Computed values

formula	space group	system	functional	result	expt.
YSc2AlN4	Pmmm	-	LDA	a-axis lattice constant 3.113 Å; length of lattice vector b 4.559 Å; c lattice constant 6.248 Å	-
Ti2CoAl3	Pmm2	-	PBEsol	a-axis lattice constant 3.838 Å; length of lattice vector b 3.919 Å; c lattice constant 11.51 Å	-
antiperovskite Na3OCl	-	Br_Cl, 1/8 substitution	r2SCAN	a-axis lattice constant 4.475 Å; average bond length at the dopant site (12 nearest neighbors) 3.186 Å; volume change per atom 0.593 %	-
In5AlAsSb5	P1	-	LDA	a-axis lattice constant 4.479 Å; length of lattice vector b 8.962 Å; c lattice constant 10.02 Å; ρ_calc 5.592 g cm⁻³; mean nearest-neighbour distance 2.694 Å; mean separation ⟨d⟩ between arsenic and its 4 closest neighbors 2.658 Å	-
Zn3S2Se	Imm2	-	PBEsol	a-axis lattice constant 3.853 Å; length of lattice vector b 11.57 Å; c lattice constant 5.449 Å	-
GeSiN2O	P21	-	PBEsol	a-axis lattice constant 5.370 Å; length of lattice vector b 4.987 Å; c lattice constant 5.386 Å; ρ_calc 3.730 g cm⁻³; mean nearest-neighbour distance 1.698 Å; β (conventional cell) 116.7 °	-
zinc-blende GaP	F-43m	Mg substituting for Ga, 12.5% Mg	PBE	a-axis lattice constant 5.545 Å; average bond length at the dopant site (4 nearest neighbors) 2.464 Å; volume change per atom 2.149 %	-
Ga3Al3N4As2	P1	C_N (site 3 of 4), 1/8 substitution	PBE	a-axis lattice constant 3.337 Å; length of lattice vector b 5.750 Å; c lattice constant 9.277 Å; average bond length at the dopant site (4 nearest neighbors) 1.989 Å; volume change per atom 0.058 %	-
Fe5Ni3	C222	Zn_Fe (site 3 of 4), biaxially strained by +2% in the (001) plane ({110} in cubic notation), 5% replaced by zinc	PBEsol	a-axis lattice constant 5.027 Å; length of lattice vector b 7.319 Å; c lattice constant 4.896 Å; average bond length at the dopant site (12 nearest neighbors) 2.529 Å; volume change per atom 0.449 %	-
Sc	Fm-3m	-	PBEsol	a-axis lattice constant 4.548 Å; ρ_calc 3.174 g cm⁻³; mean nearest-neighbour distance 3.216 Å; mean separation ⟨d⟩ between scandium and its 12 closest neighbors 3.216 Å	a = 4.541 Å (diffraction); Sc (α, P63/mmc): density 2.99 g/cm³ (293 K)
PbSnCl4	-	atomically thin sheet	PBE	a-axis lattice constant 4.337 Å; length of lattice vector b 7.509 Å; mean nearest-neighbour distance 2.901 Å; vertical distance between the top and bottom atoms 3.004 Å; mean separation ⟨d⟩ between lead and its 6 closest neighbors 2.936 Å	-
CaCdCl4	C2/m	-	PBE+D3(BJ)	a-axis lattice constant 11.78 Å; length of lattice vector b 3.978 Å; c lattice constant 6.854 Å; ρ_calc 3.104 g cm⁻³; mean nearest-neighbour distance 2.677 Å; β (conventional cell) 101.2 °	-
CdBiGaS4	C2	-	PBEsol	a-axis lattice constant 7.781 Å; length of lattice vector b 11.70 Å; c lattice constant 5.502 Å; ρ_calc 4.870 g cm⁻³; mean nearest-neighbour distance 2.399 Å; mean separation ⟨d⟩ between bismuth and its 4 closest neighbors 2.706 Å	-
Al3GaSb3Bi	Pmm2	Sn_Al (next to 1 Bi and 3 Sb), 1/12 substitution	r2SCAN	a-axis lattice constant 4.422 Å; length of lattice vector b 8.864 Å; c lattice constant 6.262 Å; average bond length at the dopant site (4 nearest neighbors) 2.866 Å; volume change per atom 2.364 %	-
Ge3N4	I-43d	S_N, 1/16 substitution	PBEsol	a-axis lattice constant 6.953 Å; average bond length at the dopant site (3 nearest neighbors) 2.253 Å; volume change per atom 5.166 %	-
Ta2AsP	Imm2	Si_P, 20% Si-doped, -1% (001) epitaxial strain ({001} in tetragonal indexing)	PBE	a-axis lattice constant 3.346 Å; length of lattice vector b 3.386 Å; c lattice constant 11.74 Å; average bond length at the dopant site (6 nearest neighbors) 2.572 Å; volume change per atom 0.223 %	-
NbMoN2	Pmm2	C_N (next to 2 Mo and 4 Nb), with 12.5% carbon	r2SCAN	a-axis lattice constant 2.845 Å; length of lattice vector b 2.920 Å; c lattice constant 5.054 Å; average bond length at the dopant site (6 nearest neighbors) 2.204 Å; volume change per atom 0.435 %	-
Sr2HfRuO6	I4/m	F_O (6-fold site), with 16.7% fluorine	LDA	a-axis lattice constant 5.586 Å; c lattice constant 8.088 Å; average bond length at the dopant site (2 nearest neighbors) 2.114 Å; volume change per atom 2.357 %	-
Mg3Al2O6	R3m	Ga substituting for Mg (site 2 of 3), 1 in 12	PBEsol	a-axis lattice constant 3.158 Å; c lattice constant 40.50 Å; average bond length at the dopant site (4 nearest neighbors) 1.908 Å; volume change per atom 0.880 %	-
PdCrO2	C2/m	-	LDA	a-axis lattice constant 4.735 Å; length of lattice vector b 2.888 Å; c lattice constant 6.226 Å	-
PdCo3	P-6m2	-	PBEsol	a-axis lattice constant 2.569 Å; c lattice constant 8.146 Å; ρ_calc 10.10 g cm⁻³; mean nearest-neighbour distance 2.456 Å; mean separation ⟨d⟩ between palladium and its 12 closest neighbors 2.595 Å	-
Ge5SiN8	R-3m	-	r2SCAN	a-axis lattice constant 5.760 Å; c lattice constant 14.09 Å	-
CdZnTe2	P1	Sb_Zn (site 2 of 2), 1/8 substitution	r2SCAN	a-axis lattice constant 4.535 Å; length of lattice vector b 7.801 Å; c lattice constant 7.797 Å; average bond length at the dopant site (4 nearest neighbors) 3.077 Å; volume change per atom 2.494 %	-
In5P3Sb2	Cm	As_P (site 1 of 2), 1/9 substitution	r2SCAN	a-axis lattice constant 7.543 Å; length of lattice vector b 21.93 Å; c lattice constant 4.357 Å; average bond length at the dopant site (4 nearest neighbors) 2.654 Å; volume change per atom 0.721 %	-